At the RPBE level, rock-salt SrSe (Fm-3m) shows a static permittivity of 12.7. When it is measured, the static permittivity is 8.5.
According to vdW-DF3-opt2, intermetallic LaOs₂ (P6₃/mmc) has a lattice constant a of 5.345 Å and a lattice constant c of 9.222 Å. In the lab, it shows a = 5.419, c = 9.083 Å (MgZn2 type (C14)).
According to PBE+D3, RbCaF₃ (rubidium calcium trifluoride) (Pm3̄m) has a volume of 17.9 Å³/atom. Measurements on RbCaF3 (Pm-3m) find a volume of 17.56 Å³/atom (diffraction).
According to r²SCANh, hcp holmium (remark: 4f moments left out) has a net moment of 0.69 μB/atom. In the lab, it shows a saturation moment per atom of 10.34 μB (extrapolated to 0 K).
According to vdW-DF-cx, Cr₅Ge₃ (chromium germanide) (I4/mcm) has a volume of 12.4 Å³/atom.
At the B3LYP level, marcasite-type RuP2 (Pnnm) (on the r2SCAN structure) shows a calculated band gap of 1.46 eV. Measurements on RuP2 (Pnnm) find an optical gap of 0.8 eV (300 K, direct).
At the PBE level, rock-salt neodymium(III) nitride shows a volume of 17.2 Å³/atom. When NdN (Fm-3m) is measured, the volume is 17.08 Å³/atom (diffraction).
At the r²SCAN+D4 level, L21 Pd₂ZrIn shows an energy of formation of -0.76 eV/atom.
According to revPBE+D3, galena (lead monosulfide) (remark: without LO-TO splitting) has a top optical phonon of 83 cm-1. In experiments on PbS (Fm-3m), the highest zone-centre phonon is 65 cm⁻¹ (at 300 K).
At the PBE0 level, InAlP₂ (indium aluminum phosphide) (I4̄2d) shows a lattice constant a of 5.681 Å and a lattice constant c of 11.316 Å.
At the SCAN level, triclinic ruthenium tetraphosphide shows a volume of 15.4 Å³/atom. Experimentally, it has a volume of 15.44 Å³/atom (diffraction).
According to CAM-B3LYP, AgAlTe2 (I-42d) (on the r2SCAN+rVV10 structure) has a calculated band gap of 4.59 eV. Experiment gives it a band gap of 2.35 eV (chalcopyrite).
According to revPBE+D3, hexagonal tungsten monocarbide (P6̄m2) has a lattice constant a of 2.893 Å and a lattice constant c of 2.827 Å. Experimentally, it has a = 2.9, c = 2.83 Å (hexagonal).
At the HSE06 level, intermetallic MnIrSn (F4̄3m) shows a spin moment of Mn of 4.20 μB.
According to G0W0 and the Bethe-Salpeter equation, for the lowest exciton, which may be dark or indirect, Sr2Bi2O5 (Pnma) (on the r2SCAN structure) has a calculated optical gap of 3.36 eV.
At the MS2 level, α-strontium metatantalate shows a volume of 13.1 Å³/atom. In experiments on it, the volume is 13.12 Å³/atom (diffraction).
According to r2SCAN, Ba (Im-3m) has a lattice constant a of 5.067 Å. Measurements on it find a = 5.025 Å (cI2).
At the HSE06 level, BaGd2CuO5 (Pnma) shows a volume of 14.1 Å³/atom. Experiment gives it a volume of 14.16 Å³/atom (diffraction).
According to vdW-DF-cx, CaV₂O₆ (calcium metavanadate) (C2/m) has an energy of formation of -2.69 eV/atom. When it is measured, the formation enthalpy is -2330 kJ/mol (298 K).
At the PBE level, rock-salt NaCl (Fm3̄m) shows a bulk modulus of 24 GPa. In experiments on it, the bulk modulus is 25.3 GPa (300 K, adiabatic).
According to BLYP, rock-salt TiN (Fm-3m) has a net moment of 0.00 μB/atom.
At the PBEsol level, theta-Fe4Al13 (C2/m) shows a spin moment of Fe of 0.00 μB.
According to r²SCAN+rVV10, alpha-tristrontium phosphate has a volume of 12.6 Å³/atom. When Sr3(PO4)2 (R-3m) is measured, the volume is 12.69 Å³/atom (diffraction).
According to r²SCAN+rVV10, goslarite (ZnSO₄·7H₂O) has an elastic constant C33 of 36.5 GPa, an elastic constant C44 of 11.9 GPa and an elastic constant C66 of 19.7 GPa.